Simulation summary

HfVPd6 (Fm-3m)
functional: r²SCAN
highest magnetic moment on any atom: 1.91 μ_B
saturation magnetisation μ_0M_s: 0.17 T
absolute DOS spin polarization at EF: 62 %
energy gain of the FM state over the most stable alternative spin configuration: 13 meV per magnetic atom

ZnIn2SnO6 (R3)
functional: r2SCAN+rVV10
formation enthalpy: -1.8 eV per atom

Ti5Fe3C (P4/mmm, no. 123)
functional: r²SCAN
net spin moment: 0.0 μB per atom

MgGaBi (P3m1, no. 156), (11-20) slab
functional: r2SCAN+rVV10
work function: 4.2 eV

FeNi4SiTe2 (R3m)
functional: r²SCAN
formation enthalpy: -0.3 eV per atom

ZnSnSiO5 (P-1)
functional: r2SCAN+rVV10
formation enthalpy: -2.2 eV per atom

CrB (Cmcm, no. 63)
functional: r²SCAN
bulk modulus B0: 285 GPa
lab value: bulk modulus = 269 GPa (powder, X-ray diffraction under hydrostatic compression)

Mn7Cu2Ga3 (Immm, no. 71), (132) slab
functional: r²SCAN
E_surf: 1.4 J/m²